Rb2Pb2O3 (space group I213) by r²SCAN => D_calc 6.25 g/cm3, energy above the lowest-energy combination of other phases -58 meV atom⁻¹, crystal binding energy relative to isolated atoms 3.63 eV per atom
YSrAsS (space group No. 123) by r²SCAN => total magnetic moment per atom 0.00 Bohr magnetons per atom
AlSb (110) by r²SCAN+rVV10 => semi-local DFT electron affinity (EA) 3.63 eV, semilocal IP 5.02 eV; vs measured: electron affinity = 3.6 eV ((110) face, photoelectric threshold minus the band gap), ionisation energy = 5.22 eV (single crystal, (110) face, 2e+17 carriers per cm³, 300 K, p-type, photoemission threshold)
Ca6AlSbO2 (space group Fm-3m) by r²SCAN => formation energy per atom -1.70 eV per atom
NdAlTeO6 (space group P312) by PBEsol => formation energy per atom -2.39 eV per atom
H|Ge1Si1|H at −1% strain with 12.5×10¹² electrons per cm² by VASP (PBE, rigid bands) => Stark shift ΔE_g 64 meV, gate-stack CET 1.66 nm
PtIrSi3 (space group No. 62) by r²SCAN => total magnetic moment per atom 0.00 Bohr magnetons per atom
Cu3LuS3 (space group No. 148), interstitial hydrogen by r²SCAN, against HSE06's band edges => deepest defect energy level (above the VBM or below the CBM, whichever is closer) 1.21 eV, E_C − E_D 1.28 eV, acceptor level of interstitial hydrogen above the valence-band maximum 1.21 eV
GaAs, doped with 10^20 cm⁻³ Cd, grown at 400 °C with anion share 0.65 by VASP (PBEsol) (remark: in holes, at the solubility limit) => log₁₀(doping limit/cm⁻³) 18.74
InPd2Ba2 (121) (space group No. 71) by r²SCAN => surface energy per unit area 0.58 J m-2
rock-salt TiN (space group Fm-3m) by r²SCAN => min. plasma freq. over all directions 7.86 eV, highest Drude plasma frequency along any direction 7.86 eV, square root of the Fermi-surface average of v_F² 7.40 10⁵ m/s, resistivity × mean free path (ρλ) 6.0 10⁻¹⁶ Ω m², resistivity–mean free path product along the most favorable axis 6.0 10⁻¹⁶ Ω m², resistivity scaling figure of merit ρ_0 × λ (worst axis) 6.0 10⁻¹⁶ Ω m²
K2SiTe3 (space group No. 12) by r²SCAN => theoretical bandgap 1.03 eV
C dopant in Al12Ga36N48 under an applied strain of +1% by HSE (32% exact exchange) => E − E(unstrained binaries) 2 meV per cation
Tl2Si2O5 (space group No. 150) by r²SCAN+rVV10 => total magnetic moment per atom 0.00 Bohr magnetons per atom
LuCCl (space group C2/m), compare: mixture by PBEsol against the same mixture => E(compound) − E(competing-phase mixture) in PBEsol 97 meV atom⁻¹
Sm2SrS2F4 (space group No. 129) by r²SCAN => atomic volume 17.7 Å^3/atom
InP by HSE06 => theoretical smallest direct gap 1.42 eV; vs measured: band gap = 1.34 eV (298 K)
OsHoSi (101) (space group No. 62) by RPBE => RPBE E_ads(N2, molecular) -0.91 eV
SnMgO3 (space group No. 62) by r²SCAN => theoretical bandgap 3.04 eV; vs measured: SnMgO3 (phase not stated): optical gap = 3.38 eV (film, direct allowed, spray-deposited from 1:1 Mg:Sn solution, annealed at 500 C, Tauc plot)
cubic spinel Ga2ZnO4 by r²SCAN => clamped-ion permittivity ε_∞ computed with the r2SCAN functional 3.85; vs measured: electronic permittivity = 3.78 (single crystal, infrared ellipsometry)
NbN/HfO2/SiO2 stack (t_HfO2 = 2.5 nm, t_SiO2 = 0.4 nm) with 3 cap-plane Sc and 2 oxygen-plane N atoms by PBEsol interface line-up with HSE06 oxide band edges => effective work function 4.79 eV
Ba2CaB6O12 (space group R-3) by HSE06 => theoretical smallest direct gap 7.33 eV
[Ni(tetrazine)Pt(CN)4] under −0.4% strain by our DFT code (rVV10) => SO2 binding energy 73.4 kJ/mol, CO2 binding energy 40.6 kJ/mol, D_f 3.9 Å, porosity φ 52.7 %
AlGaP2 on Si at +0% strain, anion first by VASP (LAK) (remark: positive if it keeps its carrier in the second material) => ΔE_v 0.282 eV, CB offset 0.844 eV
Y2O6S (space group No. 121) by G₀W₀@r²SCAN => G0W0-corrected r2SCAN minimum direct band gap 8.13 eV, minimum direct gap minus fundamental gap from G0W0 on top of r2SCAN 0.18 eV
ZnCs2H4 (space group No. 62), substitutional barium on the cesium site by the study of a defect (r²SCAN, against HSE06's band edges, with one trapped carrier's self-interaction removed) => E_form (mid-gap Fermi level, growth conditions favoring the defect) 1.03 eV
TlCsF2 (111) (space group No. 11) by r²SCAN+rVV10 => surface energy per unit area 0.22 J m-2
Pt3CaSrBa (space group No. 63) by r²SCAN+rVV10 => atomic volume 26.9 Å^3/atom
ScAg2KCl6 (space group No. 4) by r²SCAN+rVV10 => total magnetic moment per atom 0.00 Bohr magnetons per atom
TiLiTe2 (space group No. 164), face: (0 0 1) by r²SCAN+rVV10, with faces that PET-OMat relaxed and DFT didn't => formation energy ΔE_f of a 5 nm nanocrystal, based on slabs optimized with a machine-learning force field alone -0.928 eV per atom
Li5O3H (space group No. 4) by r²SCAN => D_calc 1.94 g/cm3, energy above the lowest-energy combination of other phases 43 meV atom⁻¹, crystal binding energy relative to isolated atoms 3.91 eV per atom
NbBS (space group No. 166) by r²SCAN => theoretical bandgap 0.00 eV